Computed values

With TPSS, we obtain for ZrV5CN5 in P3m1 a density of states within about 0.4 eV of the Fermi energy of 0.422 states/eV per atom.

Calculations on w-BN with LAK yield a mean atomic volume of 6.0 Å^3/atom. Measurements on BN (F-43m) find a volume of 5.91 Å³/atom (diffraction).

Calculations on PbSiC2 in P3m1 with PBEsol yield a mean atomic volume of 13.9 Å^3/atom.

Calculations on TiNb2CN2 in P-3m1 with r²SCAN+rVV10 yield a density of states within about 0.2 eV of the Fermi energy of 0.405 states/eV per atom.